DFT results

| Crystal | Space group | System | measured | Theory | Remark | Result |
|---|---|---|---|---|---|---|
| D022 VPt3 | - | - | saturation moment per atom 0.025 μB (4.2 K, high-field magnetization to 150 kOe) | DFT-PBEsol | - | magnetic moment 0.12 μB/atom |
| ordered MgSe0.125Te0.875 | #25 | uniaxial [010] strain of +4.5% | - | DFT-r2SCAN | - | cell volume per atom 33.1 Å^3/atom |
| La6Co2Ni | #162 | - | - | DFT-HSE06 | - | electronic DOS in a window of about ±0.2 eV centered on the Fermi energy 0.680 states/eV per atom |
| Sc4RhAu2Ga | #166 | - | - | DFT-r2SCAN | - | cell volume per atom 18.6 Å^3/atom |
| Ca5O4Se | #12 | - | - | DFT-PBEsol | doubtful | CBM effective mass 0.53 m0 |
| Fe5Al4Ge | #123 | - | - | DFT-PBEsol | - | lowest optical phonon frequency at Γ (imaginary shown as negative) 102.1 cm⁻¹ |
| CsFeF6 | #166 | - | - | SevenNet-0 (machine-learned potential) | - | lowest optical phonon frequency at Γ (imaginary shown as negative) -29.51 cm⁻¹ |
| C7H7NO2S4 | #14 | - | - | rVV10 | doubtful | directionally averaged hole effective mass (harmonic mean) 4.385 m0 |
| orthorhombic PdGe | - | ε_biax = -3.6% in the (001) plane | - | DFT-PBEsol | - | electronic DOS in a window of about ±0.2 eV centered on the Fermi energy 0.303 states/eV per atom; strain-induced change in total energy 26.76 meV per atom; average in-plane normal stress (+ tensile, − compressive) -7.387 GPa |
| ZrMo2Se4Te2 | #8 | ε_biax = -1.5% in the (010) plane | - | r2SCAN+rVV10 | - | cell length a 13.51 Å; unit cell dimension b 3.512 Å; c lattice constant 10.37 Å; mass per unit volume 6.714 g/cm^3; mean nearest-neighbor separation 2.598 Å; shortest Se nearest-neighbour distance 2.469 Å |
| Ba4MgIn3 | #166 | - | - | DFT-PBEsol | - | elastic stiffness coefficient c33 55.81 GPa; elastic stiffness coefficient c44 11.96 GPa; polycrystalline Poisson's ratio ν (Hill average) 0.256; longitudinal sound speed in the polycrystalline material 2.872 km/s; polycrystalline shear wave velocity 1.646 km/s; θ_D from elastic constants 163.6 K |
| C6H6BrN | #11 | 6 GPa | - | r2SCAN+D3(BJ) | - | calculated lowest direct band-gap energy E_dir 3.737 eV |
| Pt2NiPdO8 | #2 | - | - | HSE12 | - | calculated lowest direct band-gap energy E_dir 2.244 eV |
| GaAlO3 | Cmcm | - | - | DFT-r2SCAN | doubtful: it includes the strain energy of another functional's geometry | formation energy per atom -2.40 eV/atom |
| CoCrCl6 | #148 | - | - | SOGGA11 | - | cell volume per atom 24.2 Å^3/atom |
| Cs2ThI6 | #225 | - | - | DFT-PBEsol | doubtful | CBM effective mass 1.02 m0 |